According to DD-r2SCANH, Al7P5As2 [R3m, No. 160] has a calculated largest eigenvalue gap in the neighborhood of the Fermi level of 2.198 eV and a calculated occupied-unoccupied gap of 2.198 eV.
According to HSE06 hybrid DFT, Pb7S4Se3 [P1, No. 1] has a calculated largest eigenvalue gap in the neighborhood of the Fermi level of 0.807 eV and a calculated occupied-unoccupied gap of 0.807 eV.
At the DFT (PBEsol) level, ZnGaAlSe3Te [P1, No. 1] shows a calculated largest eigenvalue gap in the neighborhood of the Fermi level of 1.571 eV and a calculated occupied-unoccupied gap of 1.571 eV.
According to DFT (PBEsol), Pb_{Ga} (next to 3 As and 1 P) in Ga7P4As3 [Imm2, No. 44] (site fraction 1/14) has a calculated largest eigenvalue gap in the neighborhood of the Fermi level of 0.343 eV and a calculated occupied-unoccupied gap of 0.000 eV.
According to HSE06 hybrid DFT, Br substituting for Te in Cu2ZnGeTe4 [I-4] (1 in 16) has a calculated largest eigenvalue gap in the neighborhood of the Fermi level of 0.361 eV and a calculated occupied-unoccupied gap of 0.000 eV.
At the HSE06 hybrid DFT level, A-Gd2O3 shows a calculated largest eigenvalue gap in the neighborhood of the Fermi level of 5.270 eV, a calculated occupied-unoccupied gap of 5.270 eV and a highest spin moment of any atom of 6.916 Bohr magnetons. As measured, Gd2O3 (cubic, Ia-3) has a band gap of 5.4 eV.
At the DFT-LDA level, Ge_{P} in KPO2H2 [C2/c, No. 15] (site fraction 1/4) shows a calculated largest eigenvalue gap in the neighborhood of the Fermi level of 4.469 eV and a calculated occupied-unoccupied gap of 0.284 eV.
According to HSE06 hybrid DFT, MgPb3SnS5 [Cm, No. 8] has a calculated largest eigenvalue gap in the neighborhood of the Fermi level of 0.885 eV and a calculated occupied-unoccupied gap of 0.885 eV.
At the M08-SO level, Cl substituting for S in Ag3VSSe3 [R3m] (1 in 4) (remark: doubtful) shows a calculated largest eigenvalue gap in the neighborhood of the Fermi level of 3.990 eV and a calculated occupied-unoccupied gap of 3.990 eV.
According to HISS, Cl substituting for Br (site 1 of 6) in RbGaBr6 [P1] (5.56% Cl) has a calculated largest eigenvalue gap in the neighborhood of the Fermi level of 4.011 eV and a calculated occupied-unoccupied gap of 4.011 eV.
At the r2SCAN meta-GGA level, a neutral Te vacancy in Ag2InGaTe4 [I-42m] (32-atom cell) shows a calculated largest eigenvalue gap in the neighborhood of the Fermi level of 0.395 eV and a calculated occupied-unoccupied gap of 0.395 eV. In the lab, AgGa0.5In0.5Te2 (alloy, I-42d) shows a band gap of 1.16 eV (film, 295 K, optical absorption edge).
At the HSE06 hybrid DFT level, neutral V_{Se} (site 5 of 6) in Cd7ZnS2Se6 [Pm, No. 6] (32-atom supercell) shows a calculated largest eigenvalue gap in the neighborhood of the Fermi level of 1.530 eV and a calculated occupied-unoccupied gap of 1.530 eV.
According to RS-DDH, neutral V_{Mg} in MgY2SiO6 [R-3, No. 148] (40-atom supercell) has a calculated largest eigenvalue gap in the neighborhood of the Fermi level of 6.436 eV, a calculated occupied-unoccupied gap of 0.997 eV, a total magnetic moment per cell of 2 Bohr magnetons and a highest spin moment of any atom of 0.282 Bohr magnetons.
According to HSE12s, Sn_{Sb} (6-fold site) in a sheet of Bi2Sb2S3Se3 (site fraction 1/12) (remark: doubtful) has a calculated largest eigenvalue gap in the neighborhood of the Fermi level of 0.575 eV and a calculated occupied-unoccupied gap of 0.575 eV.
At the EV93 level, a neutral Cr interstitial in K3CrH6 [Fm-3m] (40-atom cell) shows a calculated largest eigenvalue gap in the neighborhood of the Fermi level of 0.736 eV and a calculated occupied-unoccupied gap of 0.080 eV.
At the HSE12s level, Ni_{Li} (site 2 of 2) in Li2CoSnS4 [Pc, No. 7] (site fraction 1/8) shows a calculated largest eigenvalue gap in the neighborhood of the Fermi level of 2.136 eV, a calculated occupied-unoccupied gap of 2.136 eV, a total magnetic moment per cell of 13 Bohr magnetons and a highest spin moment of any atom of 2.703 Bohr magnetons. As measured, undoped Li2CoSnS4 (monoclinic, Pc) has a band gap of 2.42 eV.